Calculated properties

CaCu5-type SrCu5 (P6/mmm, no. 191), biaxial ε∥ = +3%, (0001) plane by AM05 → density of states within about 0.2 eV of the Fermi energy 0.448 states/eV per atom, strain energy per atom 10.51 meV per atom, average in-plane normal stress (+ tensile, − compressive) 3.436 GPa
Mo1 Se1 Te1, ultrathin sheet by LDA (remark: doubtful) → valence band maximum below the vacuum level 5.06 eV
WC-type vanadium nitride by PBEsol (remark: without LO-TO splitting) → highest optical phonon frequency at Γ 609 1/cm
GdFeO3-type bismuth nickelate, biaxial ε∥ = +1%, (001) plane by CHGNet 0.3.0 (machine-learned potential) → strain energy per atom 1.978 meV per atom, average in-plane normal stress (+ tensile, − compressive) 1.490 GPa
Sr2TaSnO6 (P4/mmm), at 10 GPa by revPBE+SOC → computed band gap 0.00 eV
Al1 Ga1 O6 Sc2 (Cm, no. 8), at a pressure of 2.5 GPa by PBE → longest Sc–X distance (X = first-shell neighbor) 2.354 angstrom, ΔV/V0 -2.052 %
ScTi6Ta (P-6m2) by PBE → density of states within about 0.2 eV of the Fermi energy 1.107 states/eV per atom
Al1 In3 (I4/mmm, no. 139) by PBE → atomic volume 24.9 A^3/atom
La2 Rh1 Zn1 (P4/mmm, no. 123) by PET-OMat-S (machine-learned potential) → atomic volume 25.0 A^3/atom
Ti2Sn3O10 (P-421m) by PBE → atomic volume 11.8 A^3/atom
normal spinel magnesium aluminate, biaxial ε∥ = -0.5%, (001) plane by PET-OMat-S (machine-learned potential) → strain energy per atom 0.408 meV per atom, average in-plane normal stress (+ tensile, − compressive) -1.344 GPa
K2 Nb1 O6 Sb1 (Pmm2, no. 25) by MACE-MPA-0 (machine-learned potential) (remark: without LO-TO splitting) → highest optical phonon frequency at Γ 748 1/cm
N2 V1 W1 (P-3m1, no. 164) by SevenNet-0 (machine-learned potential) → VRH shear modulus G 136.4 GPa, E_VRH 364.8 GPa, C11 570.8 GPa, C12 336.1 GPa, C13 212.5 GPa, C33 697.9 GPa
ruthenium aluminide (R-3m, no. 166) by LDA → D_calc 7.881 g/cm³, nearest-neighbor distance averaged over all atoms 2.542 angstrom, lattice constant a 2.827 angstrom, unit cell dimension c 11.70 angstrom, smallest separation between any ruthenium atom and another atom 2.542 angstrom [expt.: RuAl (CsCl type (B2), Pm-3m): density 7.87 g/cm³ (theoretical density)]
ScInS3, sheet, on the lattice of ScInSe3 by PBE → nearest-neighbor distance averaged over all atoms 2.504 angstrom, thickness between the outermost atoms 6.042 angstrom, mean first-shell distance at the S site 2.612 angstrom
epsilon-zirconium dihydride (I4/mmm, no. 139) by LDA → C13 121.7 GPa, C33 159.4 GPa, C44 36.80 GPa, Voigt-Reuss-Hill Poisson ratio ν_VRH 0.392, vL (polycrystal) 5.736 km s⁻¹, vt (polycrystal) 2.422 km s⁻¹
Ba3 O9 Ti2 Zr1 (Cmmm, no. 65) by PBEsol → computed band gap 2.02 eV
NiPd (C2/m) by EAM (force field) → atomic volume 13.1 A^3/atom
monoclinic hafnium oxide, biaxial ε∥ = -0.75%, (001) plane by PBE → longest Hf–X distance (X = first-shell neighbor) 2.265 angstrom, out-of-plane strain ε⊥ for the (001) orientation 0.692 %
CsCl-type cesium iodide by PBE → computed minimum vertical band gap 3.779 eV [expt.: band gap 6.2 eV]
cubic BaMoO3, biaxial ε∥ = +2%, (110) plane by PBEsol → strain energy per atom 10.06 meV per atom, average in-plane normal stress (+ tensile, − compressive) 6.288 GPa
rock-salt hafnium nitride by LDA → C44 131.0 GPa, Voigt-Reuss-Hill Poisson ratio ν_VRH 0.255, vL (polycrystal) 6.152 km s⁻¹, vt (polycrystal) 3.529 km s⁻¹, elastic-constant Debye temperature TD 522.9 K [expt.: C44 150 GPa (rock salt), Poisson's ratio 0.25 (cubic), Debye temperature 421 K (B1, calorimetric, computed per mole of metal atoms only, low-temperature specific heat)]
Mo3 Ta1 W3 (Cm, no. 8) by PBE → lattice constant a 18.34 angstrom, b-axis length 4.500 angstrom, unit cell dimension c 2.765 angstrom, D_calc 14.92 g/cm³, nearest-neighbor distance averaged over all atoms 2.736 angstrom, cell angle beta (conventional cell) 95.62 deg
Al2 Nb1 O8 Ta1 (C2, no. 5) by MACE-MPA-0 (machine-learned potential) (remark: doubtful) → lowest zone-center optical phonon frequency (negative if imaginary) 154.8 1/cm
In1 O3 Sc1 (R32, no. 155) by PBEsol → computed minimum vertical band gap 3.072 eV
Ga3N2P (P3m1) by PBEsol → E_f -0.32 eV atom⁻¹
Cs (Im-3m), -1.5% biaxial strain in the (111) plane by PBE → density of states within about 0.2 eV of the Fermi energy 1.268 states/eV per atom, average Fermi velocity 5.464 10⁵ m/s, strain energy per atom 0.419 meV per atom, average in-plane normal stress (+ tensile, − compressive) -0.046 GPa
As6 B5 Ga1 (Pmm2, no. 25) by PBEsol → computed band gap 0.21 eV
Bi1 In1 P2 (Cm, no. 8) by PBEsol → E_f 0.17 eV atom⁻¹
Cd1 O2 Sn1 (P4mm, no. 99) by PBE+D3(BJ) → E_f -1.02 eV atom⁻¹
CrF2 (P21/c) by LDA → atomic volume 12.0 A^3/atom [expt.: volume 12.96 Å³/atom (diffraction)]
Hf2 N4 Nb1 Ta1 (Pmm2, no. 25) by rVV10 → atomic volume 11.5 A^3/atom